DFT results

Cd4HgO5 (C2/m), +3.6% equibiaxial strain in (001) by SevenNet-0 (machine-learned potential) => mean atomic volume 14.4 Å³ per atom
RbIBr2 (rubidium dibromoiodide) (R-3m) by HSE06 => cell length a 5.620 Å, lattice constant c 24.43 Å, ρ 2.775 g/cc, nearest-neighbor distance averaged over all atoms 2.909 Å, minimum first-shell distance around I 2.705 Å, distance from I to its farthest first-shell neighbor 2.705 Å [measured: RbIBr2 (phase not stated): density = 3.84 g/cm³]
LaAlAs2O6 (R-3) by HSE06 (remark: doubtful: it includes the strain energy of another functional's geometry) => E_form -2.24 eV/atom
C10H6Br2N2O4 (P-1), at a pressure of 2 GPa by optB88-vdW => calculated direct gap Eg,dir 1.343 eV
LaLuSb2 (P4/mmm) by r²SCAN => elastic stiffness coefficient c33 143.4 GPa, elastic stiffness coefficient c44 25.02 GPa, Hill-averaged Poisson ratio 0.244, longitudinal sound speed in the polycrystalline material 3.865 km/s, S-wave velocity of the polycrystalline material 2.250 km/s, θD from elastic constants 234.2 K
SrCaIrGaO6 (Cm), -1% uniaxial strain along [001] by r²SCAN => mean atomic volume 11.7 Å³ per atom
tetragonal BaTiO3 (P4mm), +2.4% uniaxial strain along [110] by LDA => ΔE vs. the undeformed cell 6.277 meV/atom, uniaxial tensile stress (negative in compression) 6.816 GPa
paramelaconite (Cu4O3), +1.5% axial strain in the [100] direction by HSE06 => largest local magnetic moment (spin contribution) 0.725 Bohr magnetons [measured: unstrained Cu4O3 (I41/amd): ordered moment = 0.46 μB (single crystal, for Cu, single-crystal neutron diffraction)]
Sr2Co2In (Immm), no spin by PBEsol => calculated E_gap 0.00 eV
Mn4Fe5Si3 (Imm2) by r²SCAN => calculated E_gap 0.00 eV
ZrV2N (P4/nmm) by PBEsol => ρ 6.749 g/cc, nearest-neighbor distance averaged over all atoms 2.187 Å, cell length a 3.176 Å, lattice constant c 10.10 Å, mean first-shell distance at the V site 2.550 Å
Au4TeSe5 (I4/m) by BEEF-vdW => E_form 0.09 eV/atom
CuTlSe2 (P-4m2) by r²SCAN => elastic stiffness coefficient c44 27.07 GPa, Hill-averaged Poisson ratio 0.343, longitudinal sound speed in the polycrystalline material 3.371 km/s, S-wave velocity of the polycrystalline material 1.649 km/s, θD from elastic constants 186.7 K
NbRuSi (P-62m) by SCAN (remark: doubtful: it includes the strain energy of another functional's geometry) => E_form -0.71 eV/atom
HgMgS2 (R3m) by PBEsol+D3(BJ) => calculated E_gap 0.81 eV
TiMo4In (F-43m), in the TiFe4In lattice by PET-OMat-S (machine-learned potential) => bulk modulus B 468 GPa